DFT results

C9H8Br2O3 [P21] / r2SCAN+rVV10 / bandgap pressure coefficient αP -94.5 meV/GPa / calculated slope of Eg versus the natural logarithm of volume 1.50 eV / calculated change in the smallest direct energy gap per unit volumetric strain 1.24 eV / bulk modulus B 15.9 GPa
ordered Sr1.5Ca0.5CuO3 [Cm] / r2SCAN meta-GGA / bandgap pressure coefficient αP -1.7 meV/GPa / calculated slope of Eg versus the natural logarithm of volume 0.19 eV / calculated change in the smallest direct energy gap per unit volumetric strain 0.26 eV / volume scaling exponent of the magnetic moment 0.14 / bulk modulus B 109 GPa
O6RbScSe2 [P63mc] / r2SCAN meta-GGA / bandgap pressure coefficient αP -35.1 meV/GPa / calculated slope of Eg versus the natural logarithm of volume 0.90 eV / calculated change in the smallest direct energy gap per unit volumetric strain 1.16 eV / bulk modulus B 25.7 GPa
AlCa2O6Ru [C2/m] / r2SCAN meta-GGA / bandgap pressure coefficient αP -3.8 meV/GPa / calculated slope of Eg versus the natural logarithm of volume 0.73 eV / calculated change in the smallest direct energy gap per unit volumetric strain 0.53 eV / volume scaling exponent of the magnetic moment 0.17 / bulk modulus B 191 GPa
AgTe [Pnma] / r2SCAN+rVV10 / bandgap pressure coefficient αP -19.0 meV/GPa / calculated slope of Eg versus the natural logarithm of volume 0.70 eV / calculated change in the smallest direct energy gap per unit volumetric strain -0.36 eV / bulk modulus B 37.1 GPa
As2CsFe2 [I4/mmm] / r2SCAN meta-GGA / bandgap pressure coefficient αP -52.9 meV/GPa / calculated slope of Eg versus the natural logarithm of volume 1.86 eV / calculated change in the smallest direct energy gap per unit volumetric strain 1.12 eV / volume scaling exponent of the magnetic moment 0.38 / bulk modulus B 35.1 GPa
LaTiSbO6 [P312] / r2SCAN meta-GGA / bandgap pressure coefficient αP 19.1 meV/GPa / calculated slope of Eg versus the natural logarithm of volume -2.67 eV / calculated change in the smallest direct energy gap per unit volumetric strain -1.65 eV / bulk modulus B 140 GPa
CuGeNd3S7 [P63] / r2SCAN meta-GGA (remark: 4f levels left out) / bandgap pressure coefficient αP -13.8 meV/GPa / calculated slope of Eg versus the natural logarithm of volume 0.95 eV / calculated change in the smallest direct energy gap per unit volumetric strain 0.43 eV / bulk modulus B 69.2 GPa
BaMgPSbSr [Cmc21] / r2SCAN+rVV10 / bandgap pressure coefficient αP -28.8 meV/GPa / calculated slope of Eg versus the natural logarithm of volume 1.14 eV / calculated change in the smallest direct energy gap per unit volumetric strain 0.82 eV / bulk modulus B 39.4 GPa
AgF4Li [C2/c] / r2SCAN meta-GGA / bandgap pressure coefficient αP -48.2 meV/GPa / calculated slope of Eg versus the natural logarithm of volume 1.86 eV / calculated change in the smallest direct energy gap per unit volumetric strain 1.58 eV / bulk modulus B 38.5 GPa
Mn4O9Ta2 [P-3c1] / r2SCAN+U / bandgap pressure coefficient αP -27.0 meV/GPa / calculated slope of Eg versus the natural logarithm of volume 4.27 eV / calculated change in the smallest direct energy gap per unit volumetric strain 4.27 eV / volume scaling exponent of the magnetic moment 0.12 / bulk modulus B 158 GPa [experimental value: bulk modulus = 153.3 GPa (powder, high-pressure synchrotron XRD)]
Cl4Cu3O12Te4Yb2 [P-1] / r2SCAN+rVV10 / bandgap pressure coefficient αP 9.3 meV/GPa / calculated slope of Eg versus the natural logarithm of volume -0.39 eV / calculated change in the smallest direct energy gap per unit volumetric strain -0.37 eV / volume scaling exponent of the magnetic moment 0.02 / bulk modulus B 41.7 GPa
AgZnGaS3 [Cm] / r2SCAN meta-GGA / bandgap pressure coefficient αP 52.2 meV/GPa / calculated slope of Eg versus the natural logarithm of volume -3.71 eV / calculated change in the smallest direct energy gap per unit volumetric strain -3.71 eV / bulk modulus B 71.2 GPa
tetragonal zinc fluoride / r2SCAN meta-GGA / bandgap pressure coefficient αP 5.0 meV/GPa / calculated slope of Eg versus the natural logarithm of volume -0.58 eV / calculated change in the smallest direct energy gap per unit volumetric strain -0.58 eV / bulk modulus B 116 GPa [experimental value: bulk modulus = 105 GPa]
C6H5O7PSSn2 [P-1] / r2SCAN+rVV10 / bandgap pressure coefficient αP -230 meV/GPa / calculated slope of Eg versus the natural logarithm of volume 3.44 eV / calculated change in the smallest direct energy gap per unit volumetric strain 2.75 eV / bulk modulus B 15.0 GPa
BaCo2F8Ni [P-1] / r2SCAN+U / bandgap pressure coefficient αP 11.0 meV/GPa / calculated slope of Eg versus the natural logarithm of volume -0.55 eV / calculated change in the smallest direct energy gap per unit volumetric strain -0.77 eV / volume scaling exponent of the magnetic moment 0.02 / bulk modulus B 49.7 GPa